Computed values

Compound, Space group, System, observed, Theory, Result
CeCu2BiO2Se2, P4mm, -, -, r²SCAN, atomic volume 17.5 Å^3/atom
GeSb2Se2Te2, R-3m, -, -, r²SCAN, cell parameter a 4.155 Å; cell length c 37.70 Å; mass per unit volume 6.446 g/cm^3; avg. NN distance r_NN 2.893 Å; shortest Se–X distance (X in the first shell) 2.881 Å; largest Se–ligand distance in the first coordination shell 3.183 Å
trigonal AsInPbCl6, No. 149, -, -, GGA-PBEsol, atomic volume 30.7 Å^3/atom
rhombohedral SrGe2Sb2, No. 166, -, -, MACE-MPA-0 (machine-learned potential), C11 58.36 GPa; C12 24.95 GPa; C13 23.62 GPa; C33 58.11 GPa; C44 -10.70 GPa
cubic ZrCo5, No. 216, -3.6% uniaxial strain parallel to [111], -, GGA-PBEsol, total magnetic moment per atom 1.06 μB/atom
rhombohedral Pt3Cu4, No. 160, +2% equibiaxial strain in (0001), -, r²SCAN, out-of-plane strain normal to (0001) -1.839 %
monoclinic C14H20CuF12N2O2, No. 13, -, "a = 12.078 Å (single crystal, 295 K, single-crystal X-ray diffraction, on the paper's own axes)", HSE06+D3, cell parameter a 11.83 Å; cell length b 6.822 Å; cell length c 13.98 Å; mass per unit volume 1.839 g/cm^3; avg. NN distance r_NN 1.201 Å; β (conventional cell) 120.2 °
tetragonal CaFeIrGe2, No. 119, -0.75% equibiaxial strain in (100), -, HISS, calculated energy band gap 0.00 eV